Calculations on BaCaS2 (space group R-3m) with r²SCAN (remark: without LO-TO splitting) yield a highest optical phonon frequency at Γ of 250 cm⁻¹. With r²SCAN, we obtain for ScGaZnO4 (space group R3m) (remark: without LO-TO splitting) a highest optical phonon frequency at Γ of 665 cm⁻¹. Calculations on La2PbTiO6 (space group R-3) with MACE-MPA-0 (machine-learned potential) (remark: without LO-TO splitting) yield a highest optical phonon frequency at Γ of 611 cm⁻¹. Calculations on Ge5Si2C (space group Cmm2) (at 4 GPa) with r²SCAN (remark: without LO-TO splitting) yield a highest optical phonon frequency at Γ of 618 cm⁻¹. With PET-OMat-S (machine-learned potential), we obtain for SrZnSn (space group P6_3/mmc) (remark: without LO-TO splitting) a highest optical phonon frequency at Γ of 178 cm⁻¹. With GGA-PBEsol, we obtain for InGa2BAs4 (space group Pm) (remark: without LO-TO splitting) a highest optical phonon frequency at Γ of 549 cm⁻¹. With HSE06, we obtain for LiMgPtAs (space group F-43m) (on the lattice of LiMgPtSb) (remark: without LO-TO splitting) a highest optical phonon frequency at Γ of 291 cm⁻¹. Calculations on Cs2TiSe3 (space group Cmcm) (under biaxial strain of +2% in the (010) plane, other dimensions fixed) with HSE06 (remark: without LO-TO splitting) yield a highest optical phonon frequency at Γ of 359 cm⁻¹. As measured, BaSi2 (orthorhombic, Pnma) has a highest zone-centre phonon of 486 cm⁻¹ (film, Raman microscopy). With r²SCAN, we obtain for orthorhombic barium disilicide (uniaxial strain ε = +1% along [001]) (remark: without LO-TO splitting) a highest optical phonon frequency at Γ of 505 cm⁻¹. With SevenNet-l3i5 (machine-learned potential), we obtain for NaZrPO5 (space group C2/c) (remark: without LO-TO splitting) a highest optical phonon frequency at Γ of 1043 cm⁻¹. Calculations on Hf2TiPt9 (space group P-3m1) (-0.75% biaxial strain in the (0001) plane) with GGA-PBEsol (remark: without LO-TO splitting) yield a highest optical phonon frequency at Γ of 205 cm⁻¹. With HSE06, we obtain for TaNi5 (space group Cmmm) (remark: without LO-TO splitting) a highest optical phonon frequency at Γ of 268 cm⁻¹. With GGA-PBEsol, we obtain for Sr2AlAsO6 (space group Fm-3m) (remark: without LO-TO splitting) a highest optical phonon frequency at Γ of 786 cm⁻¹. Calculations on aluminum selenide (Al2Se3) (space group R-3c) with PET-OMat-S (machine-learned potential) (remark: without LO-TO splitting) yield a highest optical phonon frequency at Γ of 348 cm⁻¹. Calculations on Zn4S2SeTe (space group I-42m) with LDA (remark: without LO-TO splitting) yield a highest optical phonon frequency at Γ of 308 cm⁻¹. Calculations on HfGeN2O (space group I4mm) with MACE-MPA-0 (machine-learned potential) (remark: without LO-TO splitting) yield a highest optical phonon frequency at Γ of 801 cm⁻¹. With MACE-MPA-0 (machine-learned potential), we obtain for TiNb2Mo3 (space group Cmm2) (+2.4% biaxial strain parallel to (100)) (remark: without LO-TO splitting) a highest optical phonon frequency at Γ of 208 cm⁻¹. With r²SCAN, we obtain for CaLaCu (space group Cmcm) (remark: without LO-TO splitting) a highest optical phonon frequency at Γ of 158 cm⁻¹. Experimentally, unstrained BaSrMo2O8 (alloy, I41/a) has a highest zone-centre phonon of 892 cm⁻¹ (FT-Raman). With r²SCAN, we obtain for BaSrMo2O8 (space group Pm) (+1.6% biaxial strain parallel to (100)) (remark: without LO-TO splitting) a highest optical phonon frequency at Γ of 921 cm⁻¹. With GGA-PBEsol, we obtain for Mo3AlGa2Sb3 (space group Fmm2) (remark: without LO-TO splitting) a highest optical phonon frequency at Γ of 326 cm⁻¹. Calculations on Re4S4Te3Se (space group R3m) (+1% biaxial strain in the (0001) plane) with PET-OMat-S (machine-learned potential) (remark: without LO-TO splitting) yield a highest optical phonon frequency at Γ of 435 cm⁻¹. With GGA-PBEsol, we obtain for HgZn2Se3 (space group Imm2) (remark: without LO-TO splitting) a highest optical phonon frequency at Γ of 221 cm⁻¹. With PBEsol+D3(BJ), we obtain for Li2HgSiSe2Te2 (space group Fmm2) (shear strain of +3.6% between the [010] and [100] directions) (remark: without LO-TO splitting) a highest optical phonon frequency at Γ of 449 cm⁻¹. Calculations on MgCu2SnTe4 (space group P-42m) with LDA (remark: without LO-TO splitting) yield a highest optical phonon frequency at Γ of 294 cm⁻¹.